| Formula | Symmetry | Case | measured | Method | Calculated energy gap [eV] |
|---|---|---|---|---|---|
| CdBa<sub>2</sub>O<sub>3</sub> | Immm, orthorhombic | - | - | r2SCAN+rVV10 | 1.0 |
| La<sub>2</sub>AsN | R-3m, rhombohedral | - | - | HSE06 | 0.0 |
| LiMgAl2SbTe3 | Cm | - | - | HSE06 | 2.1 |
| Mg5Ti3O8 | P-6m2 | - | - | HSE06 | 1.7 |
| GaZnON | Pmn2<sub>1</sub>, orthorhombic | - | - | HSE06 | 2.6 |
| Zr2CO | C2/c | - | - | r²SCAN | 0.0 |
| wurtzite AlAs | - | - | AlAs (F-43m): band gap = 2.16 eV | HSE06 | 2.4 |
| TiAl<sub>2</sub>O<sub>5</sub> | Cc, monoclinic | - | - | HSE06 | 4.9 |
| CuGa2O3(OH) | Pmn21 | - | - | HSE06 | 2.8 |
| WMoO6 | P21/m | - | - | HSE06 | 0.0 |
| V | Pm-3m, cubic | treated as non-magnetic | V (Im-3m): band gap = 0 eV (a metal, no gap) | r²SCAN | 0.0 |
| CuF<sub>2</sub> | Cmc2<sub>1</sub>, orthorhombic | - | - | HSE06+D3 | 4.9 |
| Mo<sub>2</sub>Ta<sub>3</sub>Si<sub>2</sub>N<sub>8</sub> | P6<sub>3</sub>/mmc, hexagonal | - | - | r²SCAN | 0.0 |
| KLuZrO4 | P-421m | - | - | HSE06 | 5.1 |
| Sc2Ti2O7 | C2/m | - | - | r²SCAN | 4.2 |
| ZnLaAsO | R-3m, rhombohedral | - | ZnLaAsO (tetragonal ZrCuSiAs-type, P4/nmm): band gap = 1.5 eV (quoted from earlier work) | HSE06 | 1.7 |
| ScBiO<sub>4</sub> | I4<sub>1</sub>md, tetragonal | - | - | r²SCAN | 0.4 |
| GaKSe<sub>2</sub> | I-4m2, tetragonal | - | - | HSE06 | 2.0 |
| SnSrSe<sub>2</sub> | P4/mmm, tetragonal | - | - | r2SCAN+rVV10 | 0.1 |
| Al<sub>2</sub>HgCu<sub>2</sub>Te<sub>5</sub> | C222, orthorhombic | - | - | r2SCAN+rVV10 | 1.0 |
| Cs<sub>2</sub>SiAs<sub>2</sub> | P4<sub>2</sub>/mcm, tetragonal | - | - | r2SCAN+rVV10 | 1.2 |
| BiSn<sub>2</sub>Sr | P4/mmm, tetragonal | - | - | r2SCAN+rVV10 | 0.0 |
| WTl<sub>2</sub>O<sub>6</sub> | P321, trigonal | - | - | HSE06 | 2.3 |
| Y8HfN8F2 | R3m | - | - | r2SCAN+rVV10 | 0.0 |
| Ca<sub>2</sub>SrSbI<sub>3</sub> | P4/mmm, tetragonal | - | - | r²SCAN | 1.5 |
| Sc2CBr | P63/mmc | - | - | r²SCAN | 0.0 |
| ordered CdGe<sub>0.5</sub>Si<sub>0.5</sub>P<sub>2</sub> | I-4, tetragonal | - | - | HSE06 | 2.1 |
| Sr<sub>4</sub>GeSe<sub>2</sub> | I-42d, tetragonal | - | - | r²SCAN | 1.2 |
| GeW<sub>2</sub>AsSe<sub>4</sub> | P-6, hexagonal | - | - | HSE06 | 1.3 |
| Ga2O3 | P-3m1 | - | Ga2O3 (C2/m): band gap = 4.9 eV (direct) | DD-r2SCANH with spin-orbit coupling | 3.0 |
| Hf<sub>3</sub>Cr<sub>3</sub>In<sub>2</sub>Tl<sub>4</sub>Se<sub>16</sub> | P2, monoclinic | - | - | r²SCAN | 0.0 |
| (NH4)6K3Mg7Ru2F27 | P-3 | - | - | HSE06 | 4.2 |